Computed values

[r2SCAN] Na11Zr24N36 (Pmmm): cell volume per atom = 12.4 Å³/atom
[r2SCAN+rVV10] GeAsS3F (C2/m): cell volume per atom = 22.6 Å³/atom
[HSE06] NiGeSi2P4 (I-4): cell volume per atom = 17.7 Å³/atom
[r2SCAN] Ti2FePd (Fm-3m): cell volume per atom = 14.8 Å³/atom
[r2SCAN] Ba3InN3 (P63/m): cell volume per atom = 24.1 Å³/atom
[r2SCAN] Ta2CSe2 (P-3m1): cell volume per atom = 17.9 Å³/atom
[r2SCAN] Sn3Ta5O15 (P4bm): cell volume per atom = 13.8 Å³/atom
[r2SCAN] Ba2Zr5N8 (Cm): cell volume per atom = 15.6 Å³/atom
[r2SCAN] NaSrBO3 (P21/c): cell volume per atom = 12.1 Å³/atom
[r2SCAN+rVV10] MgSnN2 (P3m1): cell volume per atom = 12.4 Å³/atom
[HSEsol] Pb31PtSe32 (P4/mmm): cell volume per atom = 28.1 Å³/atom
[r2SCAN] Ba4Sr5B6N12 (P-43m): cell volume per atom = 17.7 Å³/atom
[r2SCAN] SrNb2O4 (Pmm2): cell volume per atom = 13.4 Å³/atom
[r2SCAN] YReB4 (Pbam): cell volume per atom = 10.3 Å³/atom
[r2SCAN] Ti15Sn4WO40 (P-1): cell volume per atom = 10.8 Å³/atom
[r2SCAN] Ta2O5 (P42/mmc): cell volume per atom = 13.8 Å³/atom; vs observed: Ta2O5 (Pmmm): volume = 12.73 Å³/atom (diffraction)
[r2SCAN] Mn5Co6Si (Immm): cell volume per atom = 11.3 Å³/atom
[r2SCAN+rVV10] Cd8BeTe9 (C222): cell volume per atom = 29.6 Å³/atom
[r2SCAN] MoGaB (Cmcm): cell volume per atom = 11.6 Å³/atom
[r2SCAN+rVV10] Li2CaMg2GeTe2 (R-3m): cell volume per atom = 24.5 Å³/atom
[r2SCAN] TiCoNi13Zn8GaAl6 (Amm2): cell volume per atom = 11.9 Å³/atom
[r2SCAN+rVV10] Mg32OTe31 (P-43m): cell volume per atom = 32.4 Å³/atom
[HSE06] YCuOS (P4/nmm): cell volume per atom = 15.2 Å³/atom
[r2SCAN+rVV10] half-Heusler ZrPtSn: cell volume per atom = 21.4 Å³/atom
[r2SCAN] Y17Ga6CmO36 (Cm): cell volume per atom = 13.3 Å³/atom
[r2SCAN+rVV10] HgGa2F6 (Fd-3m): cell volume per atom = 14.3 Å³/atom
[r2SCAN] LiY7Ir16O48 (Cm): cell volume per atom = 12.3 Å³/atom
[r2SCAN] Fe2OsRh (Fm-3m): cell volume per atom = 13.1 Å³/atom
[r2SCAN] PdSn2 (F-43m): cell volume per atom = 22.6 Å³/atom; vs observed: PdSn2 (I41/acd): volume = 21.37 Å³/atom (diffraction)
[r2SCAN] MnFeSi2 (P21): cell volume per atom = 11.3 Å³/atom
[r2SCAN+rVV10] BaRu2Sb2 (I4/mmm): cell volume per atom = 24.1 Å³/atom
[r2SCAN] Ti3RuO8 (Pmmm): cell volume per atom = 10.5 Å³/atom